DFT results

According to LDA, ordered Cd0.75Zn0.25Se (space group No. 6) (+0.8% [100] uniaxial strain) has a conduction-band effective mass of 0.05 m_e.

At the PBE+SOC level, ordered Si0.5Ge0.5 (space group No. 38) shows a V/N of 22.1 Å³/atom.

At the GGA-PBEsol level, InAl4Sb5 (space group R3m) (at 2 GPa) (remark: doubtful: two programs disagree under PBEsol) shows a conduction-band effective mass of 0.33 m_e.

According to GW (G₀W₀@PBE), GaInN2 (space group P3m1) has a calculated lowest direct bandgap of 0.967 eV. When In0.5Ga0.5N (alloy, wurtzite, P63mc) is measured, the band gap is 1.75 eV (film, 295 K, optical absorption).

At the GGA-PBE level, Co3NiTi2 (space group No. 38) (remark: doubtful: it includes the strain energy of another functional's geometry) shows a formation enthalpy of -0.25 eV per atom.

According to WC, hcp Ru (space group P63/mmc) (at 4 GPa) has a density of states N(E) averaged over approximately EF ± 0.2 eV of 0.769 states/eV per atom and an average Fermi velocity of 7.011 10⁵ m/s.

At the PBE+D3(BJ) level, TaW2MoS8 (space group No. 25) shows a formation enthalpy of -1.01 eV per atom.

At the GGA-PBEsol level, LuYAl2O6 (space group No. 123) shows a V/N of 9.9 Å³/atom.

According to GGA-PBEsol, Ga3P2As (space group No. 44) has a longitudinal sound velocity vl (polycrystalline) of 5.646 km s⁻¹, a transverse sound velocity vt of the polycrystalline aggregate of 3.297 km s⁻¹ and a θD from elastic constants of 395.2 K.

At the GGA-PBEsol level, an ultrathin sheet of MoSSe (biaxially strained in plane by +2%) shows a lowest optical phonon frequency at Γ (imaginary shown as negative) of 124.7 cm⁻¹.

According to MEAM (force field), fluorite-type platinum dialuminide (remark: without LO-TO splitting) has a highest optical phonon frequency at Γ of 400 cm⁻¹.

At the r²SCAN level, In3GaSb2P2 (space group Cmm2) (at 4 GPa) shows a lowest optical phonon frequency at Γ (imaginary shown as negative) of 43.33 cm⁻¹.

At the rev-vdW-DF2 level, ε-HfH2 (space group I4/mmm) shows a density of states N(E) averaged over approximately EF ± 0.2 eV of 0.174 states/eV per atom and an average Fermi velocity of 4.974 10⁵ m/s.

According to LDA, ordered Sn0.5Ge0.5Se (space group No. 26) (remark: doubtful: it includes the strain energy of another functional's geometry) has a formation enthalpy of -0.30 eV per atom.

At the GGA-PBE level, Os2MgZn4Ga (space group R-3m) shows a formation enthalpy of 0.21 eV per atom.

According to PET-OMAD-S (machine-learned potential), Ta3Si5C8 (space group No. 81) has a formation enthalpy of 0.08 eV per atom.